Computed values

Ba2O22Ti13 in Cmce by r2SCAN → average volume per atom 11 Å^3/atom [lab value: volume 11.20 Å³/atom (diffraction)]
Hf4O in Pm-3m by PBEsol → average volume per atom 18 Å^3/atom
AuBa2Ir in R3m, +1.2% (0001) biaxial strain by SevenNet-l3i5 (machine-learned potential) → average volume per atom 39 Å^3/atom
BST 50/50 in P4/mmm by SevenNet-0 (machine-learned potential) → average volume per atom 13 Å^3/atom